First-principles data

molybdite (MoO₃)
functional: HSE06
calculated least direct gap: 4.27 eV
experiment: MoO3 (orthorhombic alpha-MoO3, Pnma): smallest direct gap 3.2 eV (nanostructure, diffuse reflectance spectroscopy)

CsK8Br [R-3m], (0001) surface
functional: r²SCAN
surface energy: 0.11 J/m²

BaSc4O6 [Cmcm]
functional: r2SCAN, for the best-conducting or the mean polarisation
energy of the lowest plasmon for the best-conducting or the mean polarisation: 2.18 eV

stannite ZnAg₂GeS₄, temperature: 900, bands: hse06, carriers: holes, doping: 19
functional: perturbation theory (r2SCAN)
electronic permittivity, as AMSET was given it: 6.6